DFT results

compound; symmetry; system; theory; remark; result; expt.
SrAgTeF (100); P4/nmm; 8.6 Å film; HISS; -; theoretical minimum direct band gap 1.763 eV; -
NaBGeO4; I-4; (100) surface, 7.2 Å film; HSE; -; theoretical minimum direct band gap 4.527 eV; -
digallium pentatelluride; C2/m; -; r2SCAN+D3(BJ); -; theoretical minimum direct band gap 0.909 eV; Ga2Te5 (I4/m): smallest direct gap 1.36 eV (film, optical absorption corrected for scattering)
cesium copper tribromide (100); I4/mmm; 3.7 Å film; HSE; -; theoretical minimum direct band gap 0.713 eV; -
CaAuSb (10-10); P63mc; 16.1 Å film; SG4; doubtful: the gap is so narrow that the bands may be crossed or inverted; theoretical minimum direct band gap 0.056 eV; -
SnZrO3; R-3; 2D slab, 1 layer; GW (G0W0@r2SCAN); -; theoretical minimum direct band gap 5.966 eV; -
Ga5NP4 (100); Imm2; 3.7 Å film; HSE06@PBE; -; theoretical minimum direct band gap 3.018 eV; -
LaH2I; R-3m; -; HSE06+D3; -; "theoretical minimum direct band gap 3.447 eV; hole effective mass (harmonic mean over directions) 1.022 m0"; -
YWN3 (100); Ama2; 3.7 Å film; HSEsol; -; theoretical minimum direct band gap 2.403 eV; -
double perovskite Sr2YSbO6 (010); -; 8.8 Å film; HSE; -; theoretical minimum direct band gap 3.873 eV; -
HZO (110); I41/amd; 7.1 Å film; HSE12s; -; theoretical minimum direct band gap 5.096 eV; -
LaCN2F (100); Cmcm; 3.8 Å film; HSE; doubtful; theoretical minimum direct band gap 4.393 eV; -
BaCuPS4 (100); I-4; 10.1 Å film; HISS; -; theoretical minimum direct band gap 3.863 eV; -
Tl4ZrTe4 (110); C2/m; 12.1 Å film; r²SCAN; -; theoretical minimum direct band gap 1.038 eV; -
PbAl2TiO6 (001); C2/c; 5.5 Å film; HSEsol+SOC; -; theoretical minimum direct band gap 4.499 eV; -
FrCuO (100); Cmcm; 6.1 Å film; HISS+SOC; -; theoretical minimum direct band gap 1.944 eV; -
phosphorus pentabromide (001); Pbcm; 8.4 Å film; HSE; -; theoretical minimum direct band gap 2.585 eV; -
RbNaPb2As2 (11-20); P3m1; 6.4 Å film; HSE; -; theoretical minimum direct band gap 0.746 eV; -
ScSeS (100); P-1; 11.2 Å film; HISS; doubtful: the k-mesh, or the interpolation on it, may be too coarse; theoretical minimum direct band gap 1.619 eV; -
CsCaSbBr6 (11-20); P312; 3.7 Å film; HISS; -; theoretical minimum direct band gap 3.150 eV; -
Sc4C2SSe (11-20); P-6m2; 5.2 Å film; r²SCAN; -; theoretical minimum direct band gap 0.669 eV; -
MgS; P42/mnm; (100) surface, 10.2 Å film; HSE; -; theoretical minimum direct band gap 4.684 eV; -
cesium hexafluoroiodate(V); R-3; -; HISS; -; theoretical minimum direct band gap 5.814 eV; -
SrCaNCl; R3m; (11-20) surface, 3.7 Å film; GGA-PBEsol; -; theoretical minimum direct band gap 0.977 eV; -